DFT results

Formula	Space group	System	Theory	Remark	Result	experiment
Hg$_{3}$BeMg$_{2}$Te$_{6}$	P3m1	-	DFT-PBEsol	without LO-TO splitting	maximum zone-center phonon frequency (no LO-TO splitting) 456 1/cm	-
ScMgS$_{2}$	R$\bar{3}$m	-	hybrid DFT (HSE06)	-	mean density of states in a window of roughly ±0.2 eV centred on E$_{F}$ 0.333 states/eV per atom; ⟨v$_{F}$⟩ 5.766 10⁵ m/s; arithmetic mean of the Voigt and Reuss shear moduli 59.02 GPa; aggregate Young's modulus Y (VRH) 145.8 GPa; C11 169.2 GPa; C12 49.84 GPa	-
NiAu	P4/nmm	at 8 GPa	PBEsol+DMFT	-	maximum long-time d-shell magnetic moment in the paramagnetic phase 0.362 μB; maximum instantaneous local moment of a d shell 1.023 μB; quasiparticle mass enhancement 2.459	-
Al$_{2}$Ga$_{2}$In$_{3}$As$_{7}$	I$\bar{4}$m2	-	hybrid DFT (HSE06)	-	length of lattice vector a 4.140 angstrom; lattice parameter c 41.18 angstrom; crystal density 5.000 g/cc; average nearest-neighbor distance ⟨d$_{NN}$⟩ 2.518 angstrom	-
InRu$_{2}$Y$_{3}$	P4/mmm	-	DFT (r2SCAN)	-	mean density of states in a window of roughly ±0.2 eV centred on E$_{F}$ 0.470 states/eV per atom; Drude plasma energy ħω_p averaged over directions 5.172 eV; in-plane Drude plasma frequency 5.239 eV; ħω_p,c 5.035 eV; directionally averaged resistivity–mean free path product 12.52 10⁻¹⁶ Ω m²; ab-plane ρ × λ 12.20 10⁻¹⁶ Ω m²	-
ZnAuHf$_{4}$	Cmmm	-	hybrid DFT (HSE06)	without LO-TO splitting	maximum zone-center phonon frequency (no LO-TO splitting) 167 1/cm	-
kesterite SnZnCu$_{2}$Se$_{4}$	-	+3% shear deformation between [110] and [001]	DFT-PBEsol	-	minimum optical phonon frequency ω$_{min}$ at the Γ point (imaginary modes negative) 58.73 1/cm	-
tungstenite (WS$_{2}$)	P6$_{3}$/mmc	+6.75% shear deformation between [0001] and [1$\bar{1}$00]	GFN1-xTB (tight binding)	doubtful: it relaxed to a cell whose proportions differ from the given one's by over 8%; without LO-TO splitting	maximum zone-center phonon frequency (no LO-TO splitting) 450 1/cm	WS2 (P63/mmc): highest zone-centre phonon = 438 cm⁻¹ (at 300 K, by infrared reflectance, on a pressed pellet)
Sc4ZrO4	I4/m	-	WC	-	mean density of states in a window of roughly ±0.2 eV centred on E$_{F}$ 0.457 states/eV per atom	-
Ti$_{2}$CaSrN$_{4}$	P4mm	-	hybrid DFT (HSE06)	without LO-TO splitting	maximum zone-center phonon frequency (no LO-TO splitting) 861 1/cm	-
CuNb	P4/mmm	-	r2SCAN+rVV10	-	mean density of states in a window of roughly ±0.2 eV centred on E$_{F}$ 0.835 states/eV per atom; ⟨v$_{F}$⟩ 5.222 10⁵ m/s	-
Ga$_{2}$HgSeTe$_{3}$	P1	-	B1WC	-	calculated smallest direct gap 1.472 eV	-
PtSrO$_{3}$	Imma	-1% isotropic strain within the (100) plane	hybrid DFT (HSE06)	-	largest Pt–ligand distance in the first coordination shell 2.020 angstrom; out-of-plane strain normal to (100) 0.863 %	-
A15 IrMo$_{3}$	-	-	DFT (r2SCAN)	-	length of lattice vector a 4.974 angstrom; crystal density 12.96 g/cc; average nearest-neighbor distance ⟨d$_{NN}$⟩ 2.560 angstrom	a = 4.968 Å (diffraction)
AlHg$_{2}$LiSe$_{4}$	I$\bar{4}$	+3% isotropic strain within the (110) plane	AM05	-	calculated smallest direct gap 0.753 eV	-
AlB$_{3}$N$_{4}$	P$\bar{4}$m2	+3.6% biaxial (001) strain at constant perpendicular cell length	DFT (r2SCAN)	-	calculated band gap 3.78 eV	-
GeSi5	P3m1	-0.75% biaxial strain in the (0001) plane	SCAN+rVV10	-	ΔE vs. the undeformed cell 1.760 meV/atom; average in-plane stress (σ$_{xx}$ + σ$_{yy}$)/2 (tensile > 0) -1.783 GPa	-
NiPt$_{2}$Ru$_{3}$	P4/mmm	+1.5% isotropic strain within the (100) plane	DFT (r2SCAN)	-	mean density of states in a window of roughly ±0.2 eV centred on E$_{F}$ 1.240 states/eV per atom; ΔE vs. the undeformed cell 9.430 meV/atom; average in-plane stress (σ$_{xx}$ + σ$_{yy}$)/2 (tensile > 0) 7.169 GPa	-
AlIn$_{3}$P$_{3}$Sb	Cm	-	SevenNet-l3i5 (machine-learned potential)	-	θ$_{D}$ from elastic constants 274.1 K	-
BiTaNa$_{2}$O$_{6}$	R3	-	DFT-PBEsol	without LO-TO splitting	maximum zone-center phonon frequency (no LO-TO splitting) 802 1/cm	-
Hg$_{3}$Cd$_{3}$S$_{2}$Se$_{4}$	P3m1	-	DFT-PBEsol	doubtful	κ$_{L}$,c(300 K) 0.730 W m-1 K-1	-
SrAsH	P2$_{1}$/m	-	QSGW	-	calculated smallest direct gap 2.114 eV	-
K2Mg2SbBi	P4mm	-	hybrid DFT (HSE06)	-	calculated band gap 1.44 eV	-
BiTl$_{2}$AsTe$_{4}$	P2/m	-	DFT-PBEsol	-	arithmetic mean of the Voigt and Reuss shear moduli 21.45 GPa; aggregate Young's modulus Y (VRH) 53.95 GPa; ν (Hill average) 0.258; polycrystalline P-wave velocity 2.888 km/s; transverse sound velocity v$_{t}$ of the polycrystalline aggregate 1.650 km/s; θ$_{D}$ from elastic constants 172.5 K	-
GaCsAsH	P3m1	-	TASK	-	effective mass of electrons 0.12 m₀	-
TiScB$_{4}$	Immm	-	r2SCAN+SOC	-	mean density of states in a window of roughly ±0.2 eV centred on E$_{F}$ 0.216 states/eV per atom	-
VMn3	Pm-3m	-	SevenNet-0 (machine-learned potential)	-	arithmetic mean of the Voigt and Reuss shear moduli 13.83 GPa; aggregate Young's modulus Y (VRH) 40.76 GPa; C11 269.8 GPa; C12 256.4 GPa; C44 22.41 GPa; ν (Hill average) 0.474	-
Ag$_{2}$ScLaF$_{8}$	I4/mmm	-	SevenNet-0 (machine-learned potential)	-	θ$_{D}$ from elastic constants 262.4 K	-
Ni3Ag2Bi	P-6m2	-	SevenNet-0 (machine-learned potential)	-	minimum optical phonon frequency ω$_{min}$ at the Γ point (imaginary modes negative) -34.96 1/cm	-
Ir$_{3}$RuSr$_{8}$	Pm$\bar{3}$m	+2% [111] uniaxial strain, lateral dimensions fixed	TM	doubtful: the average over energy may be far from the value at the Fermi level itself, and can even change the other way	mean density of states in a window of roughly ±0.4 eV centred on E$_{F}$ 0.784 states/eV per atom	-
fergusonite NbLuO$_{4}$	-	+2.4% uniaxial deformation along [100]	DD-r2SCANH	-	calculated band gap 6.18 eV	-
Be$_{2}$Li$_{3}$NaTe$_{3}$S	Cm	-	HISS	-	effective mass of electrons 0.72 m₀	-